Computed values

Crystal  Space group  System  Functional  Result  measured
orthorhombic FeCoAs2  Pmn21  -  PBEsol  longest Fe–neighbour distance in the first coordination sphere 2.884 Å  -
orthorhombic Ni3Sn2  -  -  PBEsol  atomic volume 14.7 A^3/atom  -
alpha-Zr2N2S  -  -1.2% biaxial strain parallel to (11-20)  PBEsol  hole eff. mass (directional harmonic avg.) 0.409 m₀; strain-induced change in total energy 3.641 meV per atom; average in-plane stress (tensile positive) -3.280 GPa  -
rhombohedral PbZnTe2  R-3m  -  PET-OMat-S (machine-learned potential)  elastic constant C44 13.42 GPa; Poisson's ratio (Voigt–Reuss–Hill average) 0.395; longitudinal wave velocity of the polycrystalline aggregate 2.791 km/s; isotropic aggregate V_S 1.163 km/s; elastic-constant Debye temperature T_D 127.0 K  -
orthorhombic Fe2PtPd  Cmcm  -  optB88-vdW  net magnetization 1.66 μ_B/atom  -
cubic Co3NiSi8  Pm-3m  +2% [110] uniaxial strain  PET-OMat-S (machine-learned potential)  strain-induced change in total energy 2.700 meV per atom; uniaxial stress (tension positive) 3.401 GPa  -
tetragonal PtAgIn4  P4/mmm  -  PBE  formation energy per atom -0.10 eV per atom  -
trigonal InGa3Al2As6  P3m1  -1% biaxial strain parallel to (11-20)  r²SCAN  calculated bandgap 0.69 eV  -
orthorhombic SrZrO3  Imma  -  rigid-ion Morse (force field)  atomic volume 14.1 A^3/atom  SrZrO3 (Pnma): volume 13.79 Å³/atom (diffraction)
orthorhombic PdPBr  P212121  -1.5% biaxial strain parallel to (100)  PBE  strain-induced change in total energy 2.428 meV per atom; average in-plane stress (tensile positive) -1.192 GPa  -
monoclinic Cd2Hg6S7Se  Cm  -  PBEsol+D3(BJ)  calculated bandgap 0.00 eV  -
monoclinic In2Ga2PSbAs2  C2  at a pressure of 6 GPa  WC  calculated bandgap 0.22 eV  -
orthorhombic TiSi  Cmmm  +1% biaxial strain parallel to (001)  PBE  atomic volume 14.8 A^3/atom  -
W2SeO9  P4/mmm  -  PBE  density 5.963 g/cm³; nearest-neighbor distance averaged over all atoms 1.891 Å; unit-cell parameter a 3.810 Å; lattice constant c 11.33 Å; average nearest-neighbor distance at the 6-coordinate Se site 1.887 Å  -
tetragonal GaInAl2N4  P4/mmm  -  PBEsol  unit-cell parameter a 3.037 Å; lattice constant c 8.534 Å; density 6.213 g/cm³; nearest-neighbor distance averaged over all atoms 2.041 Å  -
trigonal Cs3Sb2Br9  P-3m1  +2% uniaxial strain along [1-100]  HSE06  calculated bandgap 2.59 eV  unstrained Cs3Sb2Br9 (P-3m1): optical gap 2.3 eV (powder)
Ta7TiC8  Pmmm  +0.8% biaxial strain in the (001) plane  PBE  electronic density of states near the Fermi level (within about 0.4 eV) 0.316 states/eV per atom; strain-induced change in total energy 2.905 meV per atom; average in-plane stress (tensile positive) 5.287 GPa  -
Pd  Fm-3m  -  LAK  K_0 131 GPa  bulk modulus 184 GPa (fcc)
rock-salt ZnO  Fm-3m  +2% [110] uniaxial strain, lateral dimensions fixed  PBEsol  nearest-neighbor distance averaged over all atoms 2.137 Å; distance from oxygen to the closest atom in its first coordination shell 2.137 Å; longest O–neighbour distance in the first coordination sphere 2.158 Å  -
orthorhombic CdZn3S2Se2  Cmm2  (100) biaxial strain, ε_∥ = +2.4%, ε_⊥ = 0  PBEsol+D3  calculated minimum direct band gap 1.184 eV  -
rhombohedral CoNiSi4  R-3m  +3% [0001] uniaxial strain  MACE-MPA-0 (machine-learned potential)  strain-induced change in total energy 7.707 meV per atom; uniaxial stress (tension positive) 5.943 GPa  -
HgZn5S4Se2  Cm  +1% biaxial strain in the (001) plane  PBE+D3  hole eff. mass (directional harmonic avg.) 0.396 m₀  -
stannite-type Cu2CoSiS4  -  -  TPSS  calculated bandgap 0.00 eV  -
Cs2LiBiBr6  Fm-3m  -  PBEsol  hole eff. mass (directional harmonic avg.) 1.428 m₀  -